First-principles data

When RbH (Fm-3m) is measured, the volume is 27.50 Å³/atom (diffraction).
Task: estimate the PBEsol result for NaCl-type RbH.
Answer: average volume per atom 26.0 Å³ per atom

Experiment gives unstrained AlAs (F-43m) a volume of 22.67 Å³/atom (diffraction).
Q: What does MACE-MPA-0 (machine-learned potential) give for zinc-blende AlAs (F-43m) (-2% biaxial strain in the (001) plane)?
A: The average volume per atom is 23.0 Å³ per atom.

Task: estimate the LDA result for Hg$_2$O (Pn$\bar{3}$m).
Answer: average volume per atom 21.4 Å³ per atom

As measured, CdTe (F-43m) has a volume of 34.01 Å³/atom (diffraction).
Task: estimate the PBE result for zinc-blende CdTe (F$\bar{4}$3m).
Answer: average volume per atom 36.4 Å³ per atom

Q: What does PET-OMAD-S (machine-learned potential) give for InGaSb$_2$ (P3m1)?
A: The average volume per atom is 31.5 Å³ per atom.

Task: estimate the PBE result for ScAu$_2$MnO$_4$ (P$\bar{3}$m1).
Answer: average volume per atom 13.5 Å³ per atom

Q: What does PET-OMat-S (machine-learned potential) give for InSc$_2$BN$_4$ (P3m1)?
A: The average volume per atom is 13.1 Å³ per atom.

Task: estimate the r2SCAN result for Ge$_3$Si (P2$_1$/m).
Answer: average volume per atom 22.1 Å³ per atom

Task: estimate the PBEsol result for ScY$_2$AlN$_4$ (P$\bar{4}$2m).
Answer: average volume per atom 14.9 Å³ per atom

Q: What does LDA give for YSn$_3$ (Fm$\bar{3}$m) (at a pressure of 2 GPa)?
A: The average volume per atom is 25.5 Å³ per atom.

As measured, Ni3S2 (R32) has a volume of 13.50 Å³/atom (diffraction).
Task: estimate the WC result for Ni$_3$S$_2$ (R32).
Answer: average volume per atom 12.9 Å³ per atom

Task: estimate the GFN1-xTB (tight binding) result for Al$_2$PAs (Pmn2$_1$).
Answer: average volume per atom 21.4 Å³ per atom

Task: estimate the PBE result for IrCuAl2 (P4/mmm).
Answer: average volume per atom 13.5 Å³ per atom

Measurements on AgPt3 (Pm-3m) find a volume of 14.83 Å³/atom (diffraction).
Q: What does AM05 give for L1₂-ordered AgPt$_3$?
A: The average volume per atom is 15.2 Å³ per atom.

Q: What does PBEsol give for Ag2MnF4 (Fmmm)?
A: The average volume per atom is 14.5 Å³ per atom.

Measurements on GaP (F-43m) find a volume of 20.24 Å³/atom (diffraction).
Task: estimate the CHGNet 0.3.0 (machine-learned potential) result for zinc-blende GaP (F$\bar{4}$3m).
Answer: average volume per atom 20.8 Å³ per atom